First-principles data

hafnium germanate (Cmmm, No. 65) | GW (G0W0 from PBE) | calculated electronic band gap: 3.1 eV
ordered PdSe$_{1.5}$S$_{0.5}$ (P2$_{1}$, No. 4) | rSCAN (remark: doubtful) | density of states within about 0.4 eV of the Fermi energy: 0.186 states/eV per atom
ZnS$_{2}$O$_{5}$ (Pbcn, No. 60) | RPBE (remark: doubtful: it includes the strain energy of another functional's geometry) | formation energy: -0.8 eV atom⁻¹
PbSi$_{5}$C$_{3}$Ge$_{3}$ (Pm, No. 6) | r²SCAN | density of states within about 0.4 eV of the Fermi energy: 0.154 states/eV per atom
HfTi2Si3C6 (P31m) | PBE | formation energy: -0.1 eV atom⁻¹
VWO$_{5}$ (I4mm, No. 107), at 6 GPa | LDA | volume per atom: 16 Å^3/atom
Fe$_{2}$Pt$_{3}$Ni$_{3}$ (Pmm2, No. 25), +2.4% biaxial strain in the (001) plane, other dimensions held | EAM (force field) | E(ε) − E(0): 17.25 meV atom⁻¹ | ⟨σ$_{∥}$⟩ (tension positive): 8.958 GPa
Hf2Ti3B2C3 (Cm) | PBE | formation energy: -0.6 eV atom⁻¹
RuFe$_{2}$Ni (P4/mmm, No. 123), +3% uniaxial strain along [001] | PBEsol | cell length a: 2.949 Å | unit-cell edge length c: 5.353 Å | calculated density: 9.683 g/cm^3 | average nearest-neighbor distance: 2.454 Å | minimum first-shell distance around Ru: 2.529 Å | maximum first-shell bond length around ruthenium: 2.676 Å
MnGa4 (Im-3m), +3% uniaxial strain along [111], other dimensions held | PBE | maximum local spin moment: 1.305 μ_B | E(ε) − E(0): 7.661 meV atom⁻¹ | uniaxial stress (tension positive): 4.579 GPa; vs measured: unstrained MnGa4 (cubic PtHg4 type, Im-3m): ordered moment = 0.8 μB (for Mn, 1.5 K, neutron powder diffraction)
Ta$_{5}$NbN$_{6}$ (Cm, No. 8) | PBE | volume per atom: 12 Å^3/atom
neodymium oxysulphide (P$\bar{3}$m1, No. 164) | PBEsol | volume per atom: 18 Å^3/atom; vs measured: volume = 18.31 Å³/atom (diffraction)
Co$_{2}$Pt$_{6}$Zn$_{4}$Si$_{3}$ (Cmcm, No. 63) | PBE | cell length a: 2.735 Å | length of lattice vector b: 28.16 Å | unit-cell edge length c: 11.68 Å
Sr$_{2}$HfTiO$_{6}$ (I4/m, No. 87), +3% biaxial strain in the (001) plane | PBEsol | strain perpendicular to the (001) plane: -1.618 %
fcc elemental tantalum | LDA | density of states within about 0.2 eV of the Fermi energy: 1.201 states/eV per atom | mean magnitude of the group velocity on the Fermi surface: 5.834 10⁵ m/s
Ag$_{2}$MnI$_{6}$O$_{18}$ (P3, No. 143) | PBE+U | volume per atom: 17 Å^3/atom